{"compound": "Mg4CePtAg2", "space_group": "R-3m, #166", "system": "-1.5% [11-20] uniaxial strain", "method": "GGA-PBE", "magnetic moment [μB per atom]": 0.14}
{"compound": "La2MoN2O2", "space_group": "P-6m2", "system": "at 2.5 GPa", "method": "GGA-PBE", "magnetic moment [μB per atom]": 0.15}
{"compound": "Mn5FeSn2", "space_group": "Amm2", "method": "DFT-LDA", "magnetic moment [μB per atom]": 2.19}
{"compound": "MgFe2Al2O6", "space_group": "Pnnm, #58", "method": "r²SCAN", "magnetic moment [μB per atom]": 0.00}
{"compound": "Nd2CuO4", "space_group": "I4/mmm, #139", "method": "r²SCAN", "magnetic moment [μB per atom]": 0.83}
{"compound": "Re2S3Se", "space_group": "P3m1, #156", "method": "rVV10", "magnetic moment [μB per atom]": 0.05}
{"compound": "Mn3PtF8", "space_group": "P-42m", "method": "GGA-PBEsol", "magnetic moment [μB per atom]": 0.25}
{"compound": "YFeS3", "space_group": "Pm-3m, #221", "method": "r²SCAN", "magnetic moment [μB per atom]": 0.61}
{"compound": "W3CrCu2B", "space_group": "Fd-3m, #227", "method": "GGA-PBE", "magnetic moment [μB per atom]": 0.07}
{"compound": "VMnB", "space_group": "Fmmm, #69", "method": "GGA-PBE", "magnetic moment [μB per atom]": 0.15}
{"compound": "FeCoPtNi", "space_group": "Pmmm, #47", "system": "-1.6% (010) biaxial strain", "method": "optB88-vdW", "magnetic moment [μB per atom]": 1.39, "observed": "unstrained FeCoPtNi (alloy, Fm-3m): saturation moment per atom 1.452 μB (50 K, isothermal magnetization)"}
{"compound": "Zr5TiCr4Ga6", "space_group": "Amm2, #38", "method": "GGA-PBE", "magnetic moment [μB per atom]": 0.00}
{"compound": "Hf2TiVO8", "space_group": "Pm", "system": "+2.25% biaxial strain in the (010) plane, other dimensions held", "method": "GGA-PBEsol", "magnetic moment [μB per atom]": 0.08}
{"compound": "La2FeSnS6", "space_group": "Fm-3m, #225", "method": "RPBE", "magnetic moment [μB per atom]": 0.17}
{"compound": "LuNi5", "space_group": "P6/mmm, #191", "system": "+2% [1-100] uniaxial strain", "method": "GGA-PBEsol", "magnetic moment [μB per atom]": 0.20}
{"compound": "MnSe", "space_group": "P63/mmc", "method": "GGA-PBEsol", "remark": "not the ground state", "magnetic moment [μB per atom]": 2.14}
{"compound": "L12 Pt3Fe", "space_group": "Pm-3m", "method": "r²SCAN", "remark": "not the ground state", "magnetic moment [μB per atom]": 1.18, "observed": "Fe0.25Pt0.75 (alloy, Fm-3m): saturation moment per atom 0.94 μB (4.2 K, magnetization)"}
{"compound": "Ca2CuNiO6", "space_group": "P4/mmm, #123", "method": "GGA-PBEsol", "magnetic moment [μB per atom]": 0.14}
{"compound": "CoPtNi2Al4", "space_group": "I4/mmm, #139", "system": "-1% (001) biaxial strain", "method": "GGA-PBEsol", "magnetic moment [μB per atom]": 0.11}
{"compound": "FeCo2CSn", "space_group": "P4/mmm", "method": "revPBE", "magnetic moment [μB per atom]": 0.51}
{"compound": "FeNi3Zn3O8", "space_group": "R-3m, #166", "method": "r²SCAN", "magnetic moment [μB per atom]": 0.13}
{"compound": "cubic perovskite SrFeO3", "space_group": "Pm-3m", "method": "r²SCAN", "magnetic moment [μB per atom]": 0.78, "observed": "saturation moment per atom 0.7 μB (in a saturating field, 4 K, pulsed-field magnetization along [111])"}
{"compound": "Co2Si", "space_group": "P63/mmc", "system": "on the lattice of Pd2Si", "method": "DFT-LDA", "magnetic moment [μB per atom]": 0.53}
{"compound": "L21 VMn2Si", "method": "GGA-PBEsol", "magnetic moment [μB per atom]": 0.18}
{"compound": "Cd3MnAs2I2", "space_group": "P3m1", "system": "spins alternating (10-10) planes", "method": "HSE", "magnetic moment [μB per atom]": 0.00}
{"compound": "Ni2PBr", "space_group": "P3m1, #156", "method": "revTPSS", "magnetic moment [μB per atom]": 0.19}
{"compound": "FeAl", "space_group": "Pm-3m", "system": "+1.6% biaxial strain in the (001) plane, other dimensions held", "method": "GGA-PBEsol", "magnetic moment [μB per atom]": 0.36}
{"compound": "Fe7Pd", "space_group": "Cmmm, #65", "system": "+2% [100] uniaxial strain, lateral dimensions fixed", "method": "DFT-LDA", "magnetic moment [μB per atom]": 2.20}
{"compound": "D023 MnPd3", "space_group": "I4/mmm", "system": "spins ferromagnetic", "method": "GGA-PBEsol", "magnetic moment [μB per atom]": 1.14}
{"compound": "RuCoSi2", "space_group": "P21", "method": "vdW-DF-cx", "magnetic moment [μB per atom]": 0.18}
{"compound": "HgNiP2O7", "space_group": "C2/c, #15", "method": "r²SCAN", "magnetic moment [μB per atom]": 0.18}
{"compound": "NdMn2Si2", "space_group": "I4/mmm", "system": "+2% uniaxial strain along [001]", "method": "r²SCAN", "magnetic moment [μB per atom]": 1.50, "observed": "unstrained NdMn2Si2 (ThCr2Si2 type, I4/mmm): saturation moment per atom 1.03 μB (powder, 4.2 K, at 20 kOe, Faraday method)"}